DFT results

Task: estimate the HSE06 result for SiGeC2 [P3m1] (at 4 GPa).
Answer: volume 11 Å³ per atom

Task: estimate the MACE-MPA-0 (machine-learned potential) result for Co₂Ag₂Cu [R3m].
Answer: volume 14 Å³ per atom

Q: What does TM give for Sc₂NiAl₃ [R3̄m]?
A: The volume is 16 Å³ per atom.

Task: estimate the Hartree-Fock result for Cu₂Se [Pn3̄m].
Answer: volume 28 Å³ per atom
In experiments on Cu2Se (F-43m), the volume is 16.60 Å³/atom (diffraction).

Q: What does PBEsol give for CaCo₂P₂ [I4/mmm]?
A: The volume is 14 Å³ per atom.

Task: estimate the PBEsol result for Y₂Pt₄ZnAl₃ [P4̄m2].
Answer: volume 18 Å³ per atom

Q: What does rev-vdW-DF2 give for ordered Hf₀.₇₅Zr₀.₂₅S₂ [R3̄m]?
A: The volume is 23 Å³ per atom.

Q: What does r²SCAN+D4 give for CO2 [Pnma]?
A: The volume is 14 Å³ per atom.
In the lab, CO2 (Pa-3) shows a volume of 14.82 Å³/atom (150 K, diffraction).

Task: estimate the SG4 result for VWB4 [Pmma].
Answer: volume 8 Å³ per atom

Q: What does r2SCAN give for V₆NiP [P3̄]?
A: The volume is 12 Å³ per atom.

Q: What does HSE06+D3 give for LiYI₄ [P1̄]?
A: The volume is 38 Å³ per atom.

Q: What does HSE06 give for Au₂Ge₃ [P6₃/mmc]?
A: The volume is 20 Å³ per atom.

Task: estimate the rev-vdW-DF2 result for Sr₃Bi₂Se₆ [R3̄m].
Answer: volume 30 Å³ per atom

Task: estimate the PBEsol result for LaPt₄ZnGa₂ [R3̄m].
Answer: volume 17 Å³ per atom

Q: What does MACE-MPA-0 (machine-learned potential) give for theta-Al₂O₃ [C2/m] (under uniaxial strain of +1.2% in the [100] direction)?
A: The volume is 10 Å³ per atom.
In the lab, unstrained Al2O3 (C2/m) shows a volume of 9.37 Å³/atom (diffraction).

Q: What does r²SCAN+D3(BJ)-ATM give for C₁₇H₂₂B₁₀ [P1̄] (P = 1 GPa) (remark: doubtful: the cell isn't fully relaxed)?
A: The volume is 9 Å³ per atom.
Measurements on C17H22B10 (P-1) at ambient pressure find a volume of 9.63 Å³/atom (293 K, diffraction).

Task: estimate the rVV10 result for KrF₂ [P4₂/mnm] (P = 4 GPa).
Answer: volume 17 Å³ per atom

Q: What does revTPSS give for monteponite (CdO)?
A: The volume is 13 Å³ per atom.
When it is measured, the volume is 12.94 Å³/atom (diffraction).

Q: What does r²SCAN+D3(BJ) give for LaClAt₂ [R3m] (biaxially strained by +1% in the (0001) plane)?
A: The volume is 40 Å³ per atom.

Q: What does PBEsol give for Ba₂IrPtSe₆ [Fm3̄m]?
A: The volume is 25 Å³ per atom.

Task: estimate the r²SCAN+rVV10 result for Pb₃STeSe [C2/m] (biaxially strained by -1.2% in the (100) plane).
Answer: volume 29 Å³ per atom

Task: estimate the PET-MAD-S 1.6 (machine-learned potential) result for W₁₆AgAu [C2/m].
Answer: volume 16 Å³ per atom

Task: estimate the PET-OMat-S (machine-learned potential) result for wurtzite HgTe [P6₃mc].
Answer: volume 37 Å³ per atom
As measured, HgTe (F-43m) has a volume of 33.50 Å³/atom (diffraction).

Task: estimate the PBEsol result for Al₂B₂P₃As [P3m1].
Answer: volume 16 Å³ per atom

Q: What does PBEsol give for SrCd₂As₂ [P3̄m1] (under uniaxial strain of -0.8% in the [0001] direction)?
A: The volume is 25 Å³ per atom.

Q: What does r2SCAN give for CrIr₂Ni₉ [P4/mmm]?
A: The volume is 12 Å³ per atom.

Q: What does LDA give for CoPd2 [Immm]?
A: The volume is 13 Å³ per atom.

Q: What does PBEsol give for BeZn4S3Se2 [I-4m2]?
A: The volume is 19 Å³ per atom.

Q: What does GAM give for In5P3Sb2 [Imm2] (+1.5% biaxial strain in the (001) plane)?
A: The volume is 31 Å³ per atom.

Q: What does PET-OMAD-S (machine-learned potential) give for CuGa2Te4 [I-42m] (started as I-42m)?
A: The volume is 28 Å³ per atom.

Task: estimate the HISS+SOC result for La₂Zn₅Al₃ [P4̄m2] (P = 1.5 GPa).
Answer: volume 20 Å³ per atom

Q: What does r2SCAN give for RbKCu2H4 [F-43m]?
A: The volume is 14 Å³ per atom.